First-principles data

Mg3WAu12 (space group P4/mmm)
functional: HSE06
computed band gap: 0.00 eV

NaPbTiBiO6 (space group F-43m)
functional: rMS-RPBEl
remark: doubtful
orientationally averaged effective hole mass (harmonic average): 1.675 mₑ

Co2TaAl (space group P4/mmm)
functional: r²SCAN
N(E) within ~0.2 eV of E_F: 0.647 states/eV per atom
⟨v_F⟩: 4.127 10⁵ m/s
G_VRH: 103.9 GPa
E_VRH: 269.1 GPa
C11: 343.6 GPa
C12: 156.7 GPa

ordered In0.5Al0.5P (space group P-4m2), +3% uniaxial strain along [001]
functional: r²SCAN
volume: 23.2 Å^3/atom

Li2BaSnO4 (space group I-42m)
functional: r²SCAN
remark: doubtful
orientationally averaged effective hole mass (harmonic average): 1.558 mₑ

SiGeC2 (space group P3m1), at 4 GPa
functional: GFN1-xTB (tight binding)
volume: 11.5 Å^3/atom

WMoRuNi (space group Pmm2)
functional: LAK
N(E) within ~0.2 eV of E_F: 0.916 states/eV per atom
⟨v_F⟩: 3.492 10⁵ m/s

KLiCrO4 (space group I-4), +2% biaxial strain in the (001) plane
functional: r²SCAN
electron effective mass m*: 4.37 mₑ

ScAuSn5 (space group P4/mmm), on the lattice of ScAuIn5
functional: LDA
remark: doubtful
N(E) within ~0.2 eV of E_F: 0.666 states/eV per atom

In2GaBSb4 (space group I-42m)
functional: PET-OMAD-S (machine-learned potential)
volume: 28.2 Å^3/atom

ScSb (scandium monoantimonide) (space group P6_3/mmc), started as NiAs type
functional: PBEsol
N(E) within ~0.2 eV of E_F: 0.245 states/eV per atom
⟨v_F⟩: 5.062 10⁵ m/s
G_VRH: 39.88 GPa
E_VRH: 100.9 GPa
E − E_rocksalt: 8.71 meV atom⁻¹
ν_VRH: 0.265

Ta2Co (space group I4/mcm), -2% biaxial strain in the (110) plane
functional: r²SCAN
volume: 15.1 Å^3/atom
lab value: unstrained Ta2Co (I4/mcm): volume = 15.49 Å³/atom (diffraction)

BaZrPd2Sb2 (space group P-3m1)
functional: MS-PBEl
volume: 24.8 Å^3/atom

MoWCo4Ni2 (space group Cmmm), +1.2% biaxial strain in the (010) plane
functional: HSE06
computed band gap: 0.00 eV

C40 tantalum disilicide (space group P6_422), +1.5% biaxial strain in the (0001) plane, other dimensions held
functional: r²SCAN
computed band gap: 0.00 eV
lab value: unstrained TaSi2 (P6222): band gap = 0 eV (a metal, no gap)

Sc5Fe4Ga (space group P4/mmm)
functional: vdW-DF2
remark: doubtful
N(E) within ~0.2 eV of E_F: 1.079 states/eV per atom

CaAl2P2 (space group P6_3/mmc)
functional: MACE-MPA-0 (machine-learned potential)
C44: 43.20 GPa
ν_VRH: 0.237
longitudinal sound speed in the polycrystalline material: 7.319 km s⁻¹
polycrystalline shear wave velocity: 4.294 km s⁻¹
Debye temperature from elastic constants: 510.4 K

InBN2 (space group P-6m2)
functional: r2SCAN+rVV10
density: 4.245 g/cm^3
mean NN distance: 1.865 Å
a-axis lattice constant: 3.229 Å
mean In-site bond distance (CN = 3): 1.865 Å

Rb2KAu3Sb2 (space group R-3m), on the lattice of Rb2KAg3Sb2
functional: r²SCAN
mean NN distance: 3.111 Å
mean Au-site bond distance (CN = 2): 2.686 Å

ZrTaNi2Au2Al2 (space group P3m1)
functional: r²SCAN
density: 10.89 g/cm^3
mean NN distance: 2.509 Å
a-axis lattice constant: 4.240 Å
c-axis length: 8.205 Å
mean first-shell distance at the Ta site: 2.426 Å

V3Mo4 (space group I4/mmm)
functional: PET-OMAD-S (machine-learned potential)
G_VRH: 62.54 GPa
E_VRH: 171.5 GPa
C11: 361.2 GPa
C12: 150.7 GPa
C13: 152.6 GPa
C33: 361.7 GPa

TiPt2S2Se4 (space group P3m1)
functional: vdW-DF3-opt1
remark: doubtful: it includes the strain energy of another functional's geometry
E_f: -0.71 eV per atom

TiVIr6 (space group P-6m2)
functional: SevenNet-0 (machine-learned potential)
compression modulus: 288 GPa

PbCd2S3 (space group C2/c)
functional: r²SCAN
mean S-site bond distance (CN = 6): 2.821 Å

Fe3Co3Pt2Ni2 (space group Pm)
functional: r²SCAN
net magnetic moment μ: 1.66 Bohr magnetons per atom

VMo2 (space group I4/mmm)
functional: PET-OMat-S (machine-learned potential)
E_f: -0.12 eV per atom

C15 TaV2 (space group Fd-3m)
functional: r²SCAN
density: 10.49 g/cm^3
mean NN distance: 2.655 Å
a-axis lattice constant: 7.101 Å
mean V-site bond distance (CN = 6): 2.510 Å
lab value: a = 7.16 Å (MgCu2 type, neutron diffraction)

Mg3GaN3 (space group P63/mmc)
functional: HSE06
computed E_g^dir: 1.216 eV
orientationally averaged effective hole mass (harmonic average): 0.948 mₑ

K4Ge4As2SbP (space group Cm)
functional: PET-OMat-S (machine-learned potential)
volume: 29.0 Å^3/atom

NaClF (space group I4/mmm), +1.6% biaxial strain in the (110) plane, other dimensions held
functional: r²SCAN
orientationally averaged effective hole mass (harmonic average): 1.755 mₑ
ΔE vs. the undeformed cell: 1.455 meV atom⁻¹
average in-plane stress (σ_xx + σ_yy)/2 (tensile > 0): 1.097 GPa

Be3Hg3SeTe5 (space group P3m1)
functional: HSEsol
computed E_g^dir: 0.309 eV
orientationally averaged effective hole mass (harmonic average): 0.200 mₑ

H8NC3Cl (space group P2_1/c), -1.2% uniaxial strain along [010]
functional: r2SCAN+D3(BJ)-ATM
remark: without LO-TO splitting
highest-frequency Γ mode without LO–TO splitting: 3134 cm-1